Compound & Space group & Case & lab value & Functional & Remark & Result \\
\hline
rhombohedral SbI3 & R-3 & - & band gap 2.3 eV & rev-vdW-DF2 & - & computed lowest direct bandgap 1.97 eV \\
rhombohedral thallium bismuth ditelluride (TlBiTe₂) & R-3m & geometry: r2SCAN-rVV10 & - & hybrid DFT (HSE06) & - & computed lowest direct bandgap 0.67 eV \\
rock-salt EuSe & Fm-3m & - & C11 116 GPa (cubic, 77 K), C12 12 GPa (cubic, 77 K) & PBE+D3 & - & shear modulus (isotropic average) 35.0 GPa; isotropic Young's modulus 84.7 GPa; ν (polycrystalline) 0.209; single-crystal elastic constant C11 136 GPa; single-crystal elastic constant C12 5.1 GPa; single-crystal elastic constant C13 5.1 GPa \\
cubic zirconium tungstate & P2₁3 & - & - & DFT (r2SCAN) & - & formation energy -2.7 eV/atom \\
D023 zirconium trialuminide & - & at the r2SCAN geometry & - & RPA & - & crystal cohesive energy 4.42 eV/atom \\
hexagonal Ti₅Ge₃ & P6₃/mcm & - & volume 16.06 Å³/atom (diffraction) & rev-vdW-DF2 & - & mean atomic volume 16 A^3/atom \\
aluminate sodalite Ca₄Al₆WO₁₆ & I-43m & - & volume 14.85 Å³/atom (diffraction) & HSE06+D3 & D3 may have made this false & mean atomic volume 15 A^3/atom \\
KBH4 & P42/nmc & - & a = 4.684, c = 6.571 Å (low-temperature tetragonal, below 197 K) & DFT (r2SCAN) & - & c lattice constant 6.556 Å \\
lacunar spinel GaV4Se8 & F-43m & - & volume 20.02 Å³/atom (diffraction) & r2SCAN+D3 & - & mean atomic volume 20 A^3/atom \\
tetragonal Cd₁₂Ge₁₇B₈O₅₈ & P-4 & at the r2SCAN geometry & Cd12Ge17B8O58 (phase not stated): band gap 4.27 eV (powder) & PBE0 & - & computed band gap E_g 4.5 eV \\
NaCl-type barium monoselenide & - & - & band gap 3.42 eV (NaCl structure, 2 K, indirect, X-Gamma) & B3LYP & - & computed band gap E_g 3.4 eV \\
alpha-CsCl & Pm-3m & - & formation enthalpy -442.8 kJ/mol (298 K) & r2SCAN-L & - & formation energy -2.2 eV/atom \\
monoclinic disodium trititanate (Na₂Ti₃O₇) & P2₁/m & - & - & revTPSS & - & length of lattice vector a 8.602 Å; b-axis length 3.816 Å; c lattice constant 9.142 Å; lattice angle β 101.65 ° \\
RuB2-type osmium diboride & - & - & volume 9.14 Å³/atom (diffraction) & revPBE+D3 & - & mean atomic volume 9 A^3/atom \\
M'-type yttrium orthotantalate & - & - & formation enthalpy -2067 kJ/mol (M' monoclinic, powder, 298 K, oxide melt solution calorimetry with literature oxide enthalpies) & MS2 & - & formation energy -3.3 eV/atom \\
zinc-blende cuprous iodide & - & - & C44 18.2 GPa (sphalerite) & MS2 & - & single-crystal elastic constant C33 56.7 GPa; single-crystal elastic constant C44 23.4 GPa; single-crystal elastic constant C66 23.4 GPa \\
hexagonal Bi₂Ge₃O₉ & P6₃/m & - & volume 14.86 Å³/atom (diffraction) & hybrid DFT (HSE06) & - & mean atomic volume 15 A^3/atom \\
orthorhombic bismuth orthoniobate (BiNbO₄) & Pnna & - & - & DFT (PBEsol) & - & high-frequency dielectric constant 6.24 \\
GaBr3 & P21/c & - & - & rev-vdW-DF2 & - & computed band gap E_g 2.9 eV \\
Lu2O3 & Ia-3 & - & shear modulus 69.31 GPa (Mn2O3 type, polycrystal, 293 K, 96% dense, resonance), Young's modulus 204 GPa, Poisson's ratio 0.287 (polycrystal, 95.7% dense, 293 K, sonic resonance) & rev-vdW-DF2 & - & shear modulus (isotropic average) 70.5 GPa; isotropic Young's modulus 185 GPa; ν (polycrystalline) 0.310; single-crystal elastic constant C11 241 GPa; single-crystal elastic constant C12 122 GPa; single-crystal elastic constant C13 122 GPa \\
rutile ruthenium oxide & - & - & volume 10.46 Å³/atom (diffraction) & BEEF-vdW & - & mean atomic volume 11 A^3/atom \\
orthorhombic lanthanum rhodium oxide & - & at the r2SCAN geometry & band gap 1.6 eV (perovskite, approximate value) & CAM-B3LYP & - & computed lowest direct bandgap 5.41 eV \\
hexagonal titanium silicocarbide (Ti₃SiC₂) & P6₃/mmc & - & bulk modulus 206 GPa (diamond-anvil cell XRD) & DFT (r2SCAN) & - & K_0 193 GPa \\
triclinic tungsten oxide tetrafluoride (WOF₄) & P-1 & - & WOF4 (C2/m): volume 14.86 Å³/atom (diffraction) & HSE06+D3 & D3 may have made this false & mean atomic volume 15 A^3/atom \\
CsCl-type caesium bromide & Pm-3m & - & bulk modulus 15.93 GPa (CsCl structure, 298 K, from single-crystal elastic constants) & HSE06+D3 & - & K_0 17 GPa \\
CuFeSe2 & P-42m & - & - & MS2 & - & spin magnetic moment of Fe 3.06 μB \\
cubic CeIn₃ & Pm-3m & - & - & HSEsol & in its own antiferromagnetic order & net magnetization 0.0 μB/atom \\
K2Hg(CN)4 & Fd-3m & - & formation enthalpy -32.2 kJ/mol & HSE06, corrected for spin-orbit coupling & - & formation energy 0.0 eV/atom \\
ZrSi2 & Cmcm & - & a = 3.72, b = 14.76, c = 3.67 Å (diffraction, on the paper's own axes) & r2SCAN-L & - & length of lattice vector a 3.685 Å; b-axis length 14.955 Å; c lattice constant 3.659 Å \\
half-Heusler TiCoSb & F-43m & - & - & DFT (r2SCAN) & - & spin magnetic moment of Ti 0.00 μB; spin magnetic moment of Co 0.00 μB \\
dimorphite (tetraarsenic trisulfide) & - & - & - & RPBE & it relaxed far from the starting structure & formation energy -0.1 eV/atom \\
MnSn2 & I4/mcm & - & ordered moment 2.33 μB (for Mn, neutron diffraction) & revPBE+D3 & - & spin magnetic moment of Mn 2.35 μB \\